First-principles data

In experiments on unstrained CsMnI3 (P63/mmc), the volume is 40.42 Å³/atom (diffraction). When cesium manganese triiodide [P6₃/mmc, hexagonal] (+1% biaxial strain in the (0001) plane) is calculated with r²SCAN, the average volume per atom is 42.0 Å3/atom.
When full-Heusler Li₂NaSb [Fm3̄m, cubic] is calculated with PET-OMAD-S+D3(BJ) (machine-learned potential), the average volume per atom is 17.8 Å3/atom.
We ran GGA-PBEsol on Ge6Si5C [P3m1] (at 5 GPa) and found that its average volume per atom is 18.8 Å3/atom.
We ran SCAN on Ru₄HfTaSi₄ [P4/mmm, tetragonal] and found that its average volume per atom is 14.8 Å3/atom.